* trigonal ZrW₂MoN₄ [P3m1, trigonal]: PET-OMAD-S (machine-learned potential) B_0 323 GPa
* MgZnSn2O6 [R3]: SevenNet-l3i5 (machine-learned potential) B_0 141 GPa
* monoclinic CoNi₂Cu₃Sn₂ [Pm, monoclinic]: MACE-MPA-0 (machine-learned potential) B_0 138 GPa
* cubic HfRu [Pm3̄m, cubic], on the lattice of HfCo: PBE B_0 282 GPa
* hexagonal InN [P6̄m2, hexagonal]: GFN1-xTB (tight binding) (remark: doubtful: the cell is unstable against strain in DFT) B_0 107 GPa [experiment: InN (wurtzite, P63mc): bulk modulus = 144 GPa (X-ray diffraction)]
* MnCo2Ge [Fm-3m], on the lattice of MnCo2Si: PBEsol B_0 287 GPa
* Hg2ZnS3 [P3m1]: MACE-MPA-0 (machine-learned potential) B_0 52 GPa
* B2 LuAu [Pm3̄m, cubic]: PBEsol B_0 107 GPa
* tetragonal SnC₃ [P4̄m2, tetragonal]: rev-vdW-DF2 B_0 192 GPa
* monoclinic HfTaNbSi₆ [P2, monoclinic]: MACE-MPA-0 (machine-learned potential) B_0 212 GPa
* trigonal Hg₄SSe₃ [P3m1, trigonal]: PBEsol B_0 53 GPa
* tetragonal SnGe₃Se₃Te [P4/mmm, tetragonal]: MACE-MPA-0 (machine-learned potential) B_0 55 GPa
* rock-salt ZrN: PBE B_0 250 GPa [experiment: bulk modulus = 216 GPa (single crystal, from measured single-crystal elastic constants)]
* wurtzite ZnSe [P63mc]: PBEsol B_0 66 GPa [experiment: ZnSe (F-43m): bulk modulus = 64.9 GPa (polycrystal, ultrasonic pulse-echo overlap)]
* chalcopyrite CuInTe₂: PET-OMAD-S (machine-learned potential) B_0 48 GPa [experiment: bulk modulus = 36 GPa]
* rhombohedral MgZnSSe [R3m, rhombohedral]: LDA B_0 85 GPa
* orthorhombic MnCo₃ [Cmmm, orthorhombic]: MEAM (force field) B_0 185 GPa
* hexagonal PdSe [P6₃/mmc, hexagonal]: MACE-MPA-0 (machine-learned potential) B_0 113 GPa
* cassiterite (SnO₂): PBE B_0 171 GPa [experiment: bulk modulus = 218 GPa (cassiterite, isothermal)]
* tetragonal Ba₃Ti₂SnO₉ [P4/mmm, tetragonal]: rigid-ion Morse (force field) B_0 159 GPa
* SnSi7 [Pmm2], on the lattice of GeSi7: PBEsol B_0 107 GPa
* tetragonal ScYN₂ [P4/mmm, tetragonal]: PBEsol B_0 186 GPa
* tetragonal SrPbHf₂O₆ [P4/mmm, tetragonal]: PBEsol B_0 178 GPa
* tetragonal LaSnPt₂ [P4/mmm, tetragonal]: r2SCAN B_0 113 GPa
* ScAu2 [P6/mmm], at 3 GPa: MACE-MPA-0 (machine-learned potential) B_0 104 GPa
* Ge [Ia-3]: Tersoff (force field) B_0 72 GPa [experiment: Ge (Fd-3m): bulk modulus = 76 GPa (isotropic aggregate from single-crystal elastic data)]
* monoclinic YInAlN₃ [P2₁, monoclinic]: SevenNet-l3i5 (machine-learned potential) B_0 139 GPa
* tetragonal YIn₄N₅ [I4/mmm, tetragonal]: PET-OMat-S (machine-learned potential) B_0 156 GPa
* trigonal Cs₄RhAuC₄ [P3̄m1, trigonal]: PET-OMat-S (machine-learned potential) B_0 30 GPa
* hexagonal CdTe, started as Cmc21: PBEsol+D3(BJ) B_0 46 GPa [experiment: CdTe (cubic, F-43m): bulk modulus = 42.4 GPa (298 K)]
* orthorhombic MgMnTe₂ [Pmn2₁, orthorhombic]: PET-OMat-S+D3(BJ) (machine-learned potential) (remark: not the ground state) B_0 40 GPa
* rock-salt SnTe [Fm3̄m, cubic]: PBEsol B_0 48 GPa [experiment: bulk modulus = 45.7 GPa (cubic, single crystal, 80 K, from single-crystal elastic constants)]